Computed values

Calculations on tetragonal PbS5Sn4 in I4/mmm with PET-OMAD-S (machine-learned potential) yield an elastic stiffness c44 of 11.23 GPa, a Poisson's ratio (Hill) of 0.315, a v_L (polycrystal) of 4.001 km s⁻¹, a shear sound speed (polycrystalline) of 2.079 km s⁻¹ and a Debye temperature derived from elastic moduli of 240.0 K.
With GGA-PBEsol, we obtain for L10 FePd in P4/mmm an electronic DOS in a window of about ±0.2 eV centered on the Fermi energy of 0.632 states/eV per atom, an avg. Fermi velocity v_F of 4.690 10⁵ m/s, a spin polarisation in the vicinity of the Fermi level of -57.60 %, an arithmetic mean of the Voigt and Reuss shear moduli of 90.78 GPa, an E_Hill of 236.0 GPa and a largest on-site spin moment of 2.869 μ_B. In the lab, it shows an ordered moment of 3.01 μB (for Fe, extrapolated from room temperature to 0 K, by neutron diffraction).